Simulation summary

When MgZnO2 [P-4m2] is calculated with DFT (LDA), the theoretical band-gap energy is 2.04 eV. Measurements on Mg0.5Zn0.5O (alloy) find a band gap of 4.5 eV (film).

We ran DFT (r2SCAN) on Co2GeP [P-6m2] and found that its theoretical band-gap energy is 0.00 eV.

When Au3Cu4InSn4 [P4mm] is calculated with WC, the theoretical band-gap energy is 0.00 eV.

When ordered InP0.5As0.5 [P-4m2] is calculated with r2SCAN+D3(BJ), the theoretical band-gap energy is 0.61 eV.

When zinc metasilicate [Cm] is calculated with DFT (PBEsol), the theoretical band-gap energy is 1.00 eV.

When a 2D sheet of Hf3S5Te is calculated with DFT (PBE), the theoretical band-gap energy is 0.18 eV.

When InGa3Se3S [P3m1] (-1% biaxial strain in the (0001) plane) is calculated with HSE06@PBE, the theoretical band-gap energy is 1.65 eV.

When a 2D sheet of GePTe2Ti (under an in-plane biaxial strain of +1%) is calculated with DFT (PBEsol), the theoretical band-gap energy is 0.00 eV.

We ran PBE0@PBE on I7SeTa3 [P63mc] (at p = 2 GPa) and found that its theoretical band-gap energy is 1.86 eV.

When Al3AsGa3N5 [Cm] ((010) plane strained biaxially by +2%) is calculated with LAK, the theoretical band-gap energy is 0.00 eV.

We ran DFT (PBE) on MoNa2O6Sn [R-3] and found that its theoretical band-gap energy is 2.20 eV.

When scandium orthoniobate [P21] (using the YNbO4 cell parameters) is calculated with hybrid DFT (HSE06), the theoretical band-gap energy is 4.16 eV. In the lab, ScNbO4 (P2/c) shows an optical gap of 4.8 eV (from a fit with excitons, not a Tauc plot, at room temperature, by diffuse reflectance, on a powder).

We ran DFT (PBEsol) on Ti2Ta2Si3Ge [Pmm2] (+1.2% biaxial strain in the (001) plane) and found that its theoretical band-gap energy is 0.00 eV.

When Br2Cr2IP [Pmm2] (AFM stacking of FM (010) layers) is calculated with DFT (LDA), the theoretical band-gap energy is 0.00 eV.

When a sheet of GeO is calculated with hybrid DFT (HSE06), the theoretical band-gap energy is 3.29 eV.

We ran GW (G0W0@PBE) on MgZnS2 [P-4m2] and found that its theoretical band-gap energy is 4.00 eV.

We ran WC on SnSiC2 [P63mc] and found that its theoretical band-gap energy is 1.11 eV.

We ran hybrid DFT (HSE06) on Hf2O8SiTi [I-4m2] and found that its theoretical band-gap energy is 5.68 eV.

When Co3Mn2S2 [R-3m] (-4.5% (0001) biaxial strain, out-of-plane dimension fixed) is calculated with DFT (PBEsol), the theoretical band-gap energy is 0.00 eV.

We ran DFT (PBE) on layered perovskite Li2O7SrTa2 [I4/mmm] and found that its theoretical band-gap energy is 2.22 eV. Measurements on Li2O7SrTa2 (I4/mmm) find a band gap of 3.9 eV (powder, diffuse reflectance).

When Cu2SnF6 [P-31m] is calculated with PBE+D3, the theoretical band-gap energy is 0.00 eV.

We ran HSE06@PBE on ordered ZnSe0.5Te0.5 [P-4m2] and found that its theoretical band-gap energy is 1.88 eV. As measured, ZnSe0.5Te0.5 (alloy, F-43m) has a band gap of 2.12 eV.

We ran DFT (LDA) on α-nickel monosulfide [P63/mmc] ([1-100] axis strained by +1.5%, remaining dimensions unchanged) and found that its theoretical band-gap energy is 0.00 eV. Measurements on unstrained NiS (hexagonal NiAs-type, low-temperature phase, P63/mmc) find a band gap of 0.15 eV (single crystal, optical reflectivity).

When In2NbNi9 [P4/mmm] (using the NbNi9Al2 cell parameters) is calculated with DFT (PBEsol), the theoretical band-gap energy is 0.00 eV.